When orthorhombic CoB in Pnma is calculated with PET-OMat-S (machine-learned potential), the V/N is 8 A^3/atom. When it is measured, the volume is 7.86 Å³/atom (diffraction).

We ran PET-MAD-S 1.6+D3(BJ) (machine-learned potential) on orthorhombic AlB₃As₄ in Imm2 (remark: doubtful: it relaxed to a cell whose proportions differ from the given one's by over 8%) and found that its V/N is 21 A^3/atom.